At the HSE06 level, Ag5Cl7 (P-1, No. 2) shows a volume per atom of 26 Å³ per atom.
At the r²SCAN level, Bi2Co3Zr2 (P-4m2, No. 115) shows a ΔE_f of -0.1 eV per atom.
According to r²SCAN, Ir5Lu7Te8 (Amm2, No. 38) has a ΔE_f of -1.1 eV per atom.
According to r²SCAN, NaCrOF2 (C2/c) has a current spin polarization along the optimal direction of 0.0 %, a maximum altermagnetic spin splitting of 0.00 eV, a mean altermagnetic spin-splitting energy ⟨ΔE⟩ of 0.000 eV and an altermagnetic (AM) stabilisation energy ΔE = min(E_non-AM) − min(E_AM) of 0.0 meV per magnetic atom.
According to HSE06, B4CoMn (Pmn21, No. 31) has a calculated band-gap energy of 1.5 eV.
According to r²SCAN, ClCsO3U (C2/m, No. 12) has a bulk modulus of 25 GPa.
According to r²SCAN, beta-SrBr2 (Fm-3m) has a calculated density of 4.05 g/cm3, an energy above the convex hull of competing phases of 11 meV/atom and a crystal binding energy relative to isolated atoms of 3.89 eV per atom. In experiments on SrBr2 (P4/n), the density is 4.22 g/cm³ (288 to 298 K) and the cohesive energy is 263.6 kcal/mol.
At the GGA-PBE level, CdCsSe3Sm (Cmcm, No. 63) (remark: 4f levels left out) shows a calculated minimum vertical gap between the valence and conduction bands of 2.02 eV. In the lab, it shows a band gap of 2.47 eV (single crystal, (010) face).
At the r2SCAN+rVV10 level, Br4Fr4ITl (P4mm, No. 99) shows a total magnetic moment per atom of 0.0 Bohr magnetons per atom.
At the HSE06 level, α-GeSe (Pnma) shows a calculated band-gap energy of 0.3 eV. When GeSe (Pnma) is measured, the band gap is 1.0 eV (single crystal, optical absorption).
According to r2SCAN+rVV10, LiNiRuF6 (P312) has a ΔE_f of -2.3 eV per atom.
At the r²SCAN level, MnCoSi (P-62m) shows a largest local moment of 3.33 μ_B, a magnetic polarization J of 1.37 T, a magnitude of the spin polarisation P at the Fermi energy of 72 % and an E(lowest non-FM order) − E(FM) of 94.3 meV per magnetic atom. Measurements on MnCoSi (TiNiSi type, Pnma) find an ordered moment of 3 μB (for Mn, approximate).
At the PBE0 level, β-B2HfO5 shows a volume per atom of 8 Å³ per atom.
According to r2SCAN+rVV10, I6PdPt2 (P-1, No. 2) has a calculated density of 7.17 g/cm3, an energy above the convex hull of competing phases of 22 meV/atom and a crystal binding energy relative to isolated atoms of 3.00 eV per atom.
According to r²SCAN, CaMg6Pt3 (P-6m2, No. 187) has a total magnetic moment per atom of 0.0 Bohr magnetons per atom.
According to HSE06, BeO3Si (Ibca, No. 73) has a ΔE_f of -2.9 eV per atom.